Calculated properties

crystal  symmetry  system  functional  remark  result  observed
hafnium titanium oxide HfTiO$_{4}$  Pmc2$_{1}$  (100) biaxial strain, ε = +1.5%  DFT-PBEsol  -  hole mass (harmonic mean over directions) 3.191 m_e; energy relative to the unstrained cell 3.968 meV/atom; mean in-plane stress, positive in tension 2.485 GPa  -
Ti-Ni-Al compound TiNiAl$_{2}$  I4/mmm  -  MEAM (force field)  doubtful: it relaxed to a cell whose proportions differ from the given one's by over 8%  volume 15.0 Å³ per atom  -
V2SnSiH2  Pmm2  -  DFT (LDA)  -  theoretical band gap 0.00 eV  -
niobium tantalum silicide NbTa$_{3}$Si$_{4}$  Pmmm  20 GPa  DFT-PBEsol  -  volume 14.1 Å³ per atom  -
K2Zn3P2Br2  Ima2  -  RPBE  doubtful: it includes the strain energy of another functional's geometry  formation energy -0.83 eV per atom  -
B$_{2}$NP  Cm  -  HSEsol  doubtful: it includes the strain energy of another functional's geometry  energy relative to the R3m order -9.878 meV/atom  -
Mn2Ag5O6  P-31m  -  DFT-r2SCAN  -  theoretical gap between filled and empty bands at the mesh's k-points, which can be wider than the band gap (0 if under 0.1 eV) 0.00 eV  -
GeSiO$_{4}$  C2  6 GPa  DFT-PBEsol  -  lattice constant a 4.531 Å; lattice constant b 8.661 Å; lattice constant c 7.919 Å; density 3.520 g/cm³; mean distance to the nearest neighbour 1.641 Å; shortest distance from Si to its first shell of neighbours 1.601 Å  -
WMoS$_{2}$Se$_{2}$  -  atomically thin sheet  DFT-PBE  -  lattice constant a 3.249 Å; lattice constant b 5.626 Å; mean distance to the nearest neighbour 2.458 Å; height between the outermost atoms 3.383 Å; shortest distance from S to its first shell of neighbours 2.417 Å; longest distance from S to its first shell of neighbours 2.422 Å  -
BiNbN$_{2}$Cl$_{2}$  Cmmm  -  SevenNet-l3i5 (machine-learned potential)  -  formation energy -0.42 eV per atom  -
Pb2TiNbO6  P4/mmm  -  DFT-PBEsol  -  lattice constant a 3.985 Å; lattice constant c 7.961 Å; density 8.553 g/cm³; mean distance to the nearest neighbour 2.130 Å; shortest distance from Pb to its first shell of neighbours 2.715 Å; longest distance from Pb to its first shell of neighbours 2.922 Å  -
Cs$_{2}$O$_{6}$IBr  Cm  -  DFT-PBEsol  -  lattice constant a 6.542 Å; lattice constant b 6.456 Å; lattice constant c 9.282 Å; density 4.819 g/cm³; mean distance to the nearest neighbour 2.036 Å; β of the conventional cell 91.11 °  -
potassium lithium niobium selenide KLiNb$_{2}$Se$_{4}$  P-3m1  +1% axial strain in the [11-20] direction  SevenNet-0 (machine-learned potential)  -  energy relative to the unstrained cell 0.510 meV/atom; uniaxial stress, positive in tension 0.786 GPa  -
BaSrZr2O6  P4/mmm  -0.75% biaxial strain in the (001) plane  rigid-ion Morse (force field)  -  volume 14.4 Å³ per atom  -
Hg$_{5}$S$_{4}$Se  Cm  -  WC  -  volume 26.4 Å³ per atom  -
CdCuSn2O6  R3  -  DFT-PBEsol  -  formation energy -1.32 eV per atom  -
wurtzite ZnS  P63mc  -  DFT-PBE  -  bulk modulus 69 GPa  bulk modulus = 76 GPa (single crystal)
Ni2SiO4  Fd-3m  no spin  DFT-PBE  -  lattice constant a 8.100 Å; density 5.235 g/cm³; mean distance to the nearest neighbour 1.788 Å  Ni2SiO4 (Fd-3m): a = 8.044 Å (single crystal, 296 K, single-crystal X-ray diffraction at 23 C); Ni2SiO4 (spinel, Fd-3m): density = 5.35 g/cm³ (298 K, X-ray)
Sc2TeSe  P3m1  -2.25% uniaxial strain along [1-100]  PBE+D3(BJ)  -  lattice constant a 3.784 Å; lattice constant c 22.53 Å; density 5.215 g/cm³; mean distance to the nearest neighbour 2.755 Å; shortest distance from Te to its first shell of neighbours 2.787 Å; longest distance from Te to its first shell of neighbours 2.914 Å  -
sodium aluminum silicide NaAlSi  P4/nmm  -  PET-OMat-S (machine-learned potential)  without LO-TO splitting  highest zone-center phonon 374 cm⁻¹  -
niobium nitride NbN  I4$_{1}$md  -  DFT-PBE  -  volume 10.9 Å³ per atom  NbN (Fm-3m): volume = 10.47 Å³/atom (diffraction)
ZrSi2O6  C222  -4.5% biaxial strain in the (100) plane  DFT (LDA)  -  electron effective mass 0.61 electron masses  -
gadolinium iron cobalt germanide GdFe$_{2}$CoGe$_{2}$  P6/mmm  -  PBE+U  -  largest spin moment on one atom 7.040 μB  -
Fe-Co-Ni compound Fe$_{2}$CoNi  P4/mmm  (001) biaxial strain, ε = +0.5%  PET-OMat-S (machine-learned potential)  -  volume 10.4 Å³ per atom  -